Simulation summary

HSE06 predicts that BeCN2 (I-4m2) has a cell volume per atom of 9.5 Å3/atom.
MACE-MPA-0 (machine-learned potential) gives LuAuSi (P63/mmc) a cell volume per atom of 19.4 Å3/atom. Experiment gives LuAuSi (P-6m2) a volume of 18.79 Å³/atom (diffraction).
PET-OMAD-S (machine-learned potential) predicts that LaPt2Al3 (P6/mmm) has a cell volume per atom of 18.3 Å3/atom.
B3LYP gives Cu2SiS3 (Cmc21) (-2% uniaxial strain along [100]) a cell volume per atom of 18.6 Å3/atom.
r²SCAN gives HfNbInC (P-3m1) a cell volume per atom of 16.7 Å3/atom.
r²SCAN gives Sc5Co4Ni (P4/mmm) (+0.8% uniaxial strain along [100]) a cell volume per atom of 15.6 Å3/atom.
PBEsol gives Ti6AgTe2 (P-62m) a cell volume per atom of 17.9 Å3/atom.
PET-OMat-S (machine-learned potential) gives CaFe2Si2 (I4/mmm) (-1% uniaxial strain along [100]) a cell volume per atom of 15.3 Å3/atom.